Simulation summary

DFT (PBE) run on Mg2O6SiSn (No. 146) finished: cell volume per atom = 10.3 A^3/atom
PET-MAD-S 1.6 (machine-learned potential) run on TiNbAlC (P-6m2), P-6m2 order with 0% unlike pairs finished: cell volume per atom = 14.2 A^3/atom
MACE-MPA-0 (machine-learned potential) run on O4Pb2Ti (No. 139) finished: cell volume per atom = 14.5 A^3/atom
AM05 run on CMgN2 (No. 166) finished: cell volume per atom = 10.9 A^3/atom
DFT (PBEsol) run on Pt2SbAs (P-6m2) finished: cell volume per atom = 19.2 A^3/atom
Tersoff (force field) run on ordered Ge0.1875Si0.8125 (No. 8), -1.6% (001) biaxial strain finished: cell volume per atom = 20.1 A^3/atom
MACE-MPA-0 (machine-learned potential) run on ordered Ge0.5Si0.5O2 (No. 31) finished: cell volume per atom = 8.9 A^3/atom
rigid-ion Morse (force field) run on ilmenite-type MgSnO3 (R-3) finished: cell volume per atom = 11.5 A^3/atom
GFN1-xTB (tight binding) run on InGa4AlAs6 (Cm) finished: cell volume per atom = 23.8 A^3/atom
DFT (PBEsol) run on wurtzite OZn, [11-20] axis strained uniaxially by -0.75% finished: cell volume per atom = 11.8 A^3/atom [measured: unstrained OZn (P63mc): volume = 11.80 Å³/atom (diffraction)]
r²SCAN+rVV10 run on 2H-S2Ta finished: cell volume per atom = 19.4 A^3/atom [measured: volume = 19.18 Å³/atom (diffraction)]
PET-OMAD-S (machine-learned potential) run on Ag5Cl4F (No. 139), +2% (100) biaxial strain finished: cell volume per atom = 20.6 A^3/atom